[DFT (PBEsol)] VPtSi in F-43m: atomic volume = 15.9 Å3/atom
[DFT (PBEsol)] La2TaNbO8 in P2, neutral Ta interstitial, 24-atom cell: total spin moment per cell = 0.944 μB, largest on-site spin moment = 0.179 μB
[PBE0@PBE] tin(IV) oxide (0001) in P3121, 10.4 Å slab: calculated bandgap energy = 4.07 eV; vs measured: bulk SnO2 (P42/mnm): band gap = 3.6 eV (300 K, optical)
[DFT (r2SCAN)] L10 PdAu in P4/mmm: atomic volume = 16.2 Å3/atom
[DFT (PBE)] AlCu in R-3m, (11-20) surface, 5.6 Å film: N(E) within ~0.2 eV of E_F = 0.409 states/eV per atom
[PW91] CoSi2, (111) film, about 12 Å thick, with Ti for the outermost Si: work function Φ = 3.05 eV
[DFT (LDA)] Ge5 S3 Se5 Sn3 in Pm, free-standing 2D crystal, thickness 1 layer (remark: doubtful): E_vac − E_CBM = 4.18 eV
[DFT (PBE)] CoCl2, neutral Co vacancy in a sheet, 36-atom cell: separation of the outermost nuclei along the surface normal = 2.738 Å, average outward movement of the atoms coordinating the defect site = 0.144 Å, maximum host-atom displacement = 0.150 Å